Compound, Space group, System, Functional, Remark, Result, experiment
trigonal ordered Cs₀.₅Na₂.₅Bi, P3m1, -, B1WC, -, calculated band gap 0.29 eV, -
tetragonal LuPb₂, I4/mmm, "(100) surface plane, 9.6-Å-thick slab", HISS, -, work function 3.41 eV, -
fluorite-type nickel disilicide, -, "Pt-for-Si substitution (Pt_Si), substituted fraction x = 1/32", r2SCAN meta-GGA, -, substitution energy -1.36 eV, -
monoclinic TiSiNbGe₃, C2, "neutral Ge vacancy (V_Ge) (next to 3 Ge, 3 Nb, 2 Si and 2 Ti), 36-atom supercell", DFT (PBEsol), -, density of states within about 0.4 eV of the Fermi level 0.366 states/eV per atom, -
monoclinic CdZnGeO₄, Cm, "neutral O vacancy (V_O) (site 1 of 8), 28-atom simulation cell, with respect to the elemental phases", DFT (PBEsol), -, defect formation energy 3.69 eV, -
WMn4Ru, F-43m, "Hf substituting for W, 1 in 4", r2SCAN+rVV10, doubtful: it includes the strain energy of another functional's geometry, substitution energy -0.38 eV, -
tetragonal ordered Mg₀.₁₂₅Cd₀.₈₇₅Te, I4̄2m, "In-for-Cd substitution (In_Cd) (site 3 of 3), substituted fraction x = 1/14", HSE06 hybrid DFT, doubtful: it includes the strain energy of another functional's geometry, substitution energy 1.19 eV, -
tetragonal Ti₃SnC, P4/mbm, -, OFR2, doubtful: it includes the strain energy of another functional's geometry, energy of formation -0.66 eV per atom, -
monoclinic rubidium tetrachloroaurate(III), C2/c, "Cd-for-Au substitution (Cd_Au), substituted fraction x = 1/6", HSE06 hybrid DFT, -, calculated widest gap near the Fermi level 2.183 eV; calculated gap between filled and empty levels 1.108 eV; net spin moment of the cell 1 μB; largest spin moment on one atom 0.208 μB, "undoped RbAuCl4 (layered ABX4 type, monoclinic, C2/c): optical gap = 2.37 eV (powder absorption spectroscopy)"
orthorhombic Ta₆W₅Al, Immm, "(001) surface plane, 20.5-Å-thick slab", HSE06 hybrid DFT, -, work function 5.06 eV, -
tetragonal Fe₅CoSi₂, P4̄m2, "Pt-for-Co substitution (Pt_Co), substituted fraction x = 1/4", r2SCAN meta-GGA, -, lattice constant a 4.015 Å; lattice constant c 5.577 Å; mean distance from the doped site to its 8 nearest neighbours 2.526 Å; change in volume per atom 2.133 %, -
tetragonal RhHg₂, P4/mmm, -, DFT-LDA, -, density of states within about 0.4 eV of the Fermi level 0.420 states/eV per atom, -